Computed values

formula, space group, method, average volume per atom [Å³/atom], expt.
Ba₃Pb₂Nb₄O₁₅, P3m1, SevenNet-0+D3(BJ) (machine-learned potential), 14.3, -
Pd₆InGe, Fmmm, BEEF-vdW, 16.3, -
B2 InP, -, PET-MAD-S 1.6 (machine-learned potential), 19.8, InP (F-43m): volume = 25.27 Å³/atom (diffraction)
Cr7Ge, Pm-3, MS-PBEl, 11.5, -